DFT results

rev-vdW-DF2 run on monoclinic CdSn3O4 in #8 finished: mean electron mass = 0.36 m_e
GW (G0W0@PBE) run on tetragonal ordered Hf0.25Ti0.25Zr0.5O2 in #121 finished: calculated band gap = 5.3 eV
MACE-MPA-0 (machine-learned potential) run on monoclinic CoAu2AgSn4 in #10 finished: shear modulus (Hill average) = 23.63 GPa, Young's modulus (Hill average) = 64.08 GPa, Poisson's ratio (Hill average) = 0.356, longitudinal speed of sound in a polycrystal = 3.283 km/s, transverse speed of sound in a polycrystal = 1.552 km/s, elastic Debye temperature = 185.8 K
DFT (LDA) run on tetragonal ZrGeSi2Se8 in #82 finished: density of states within about 0.4 eV of the Fermi level = 0.409 states/eV per atom
revPBE run on hexagonal NbMo2CN2 in #187 finished: density of states within about 0.2 eV of the Fermi level = 0.288 states/eV per atom
HSE06@PBE run on CdZnS2 in P63mc, P3m1 order with 50% unlike pairs finished: calculated band gap = 2.3 eV
WC run on Ca2GaPb in Amm2 finished: calculated band gap = 0.0 eV
PBE+D3(BJ) run on rock-salt silver(I) chloride finished: volume = 21 Å³/atom; vs experiment: volume = 21.33 Å³/atom (diffraction)